DFT results

a Pourbaix diagram (r2SCAN+U, with tabulated energies of ions and oxides) run on Mn₅O₈(OH)₂ in Cm, pH: 13 finished: thermodynamic driving force for aqueous decomposition at pH 13 and a potential of 1.23 V = 0.02 eV/atom, proportion of atoms other than O and H forming aqueous or gaseous species at 1.23 V and pH 13 = 0.0 %, Pilling–Bedworth ratio for the O-containing solids formed at pH 13 and 1.23 V = 0.9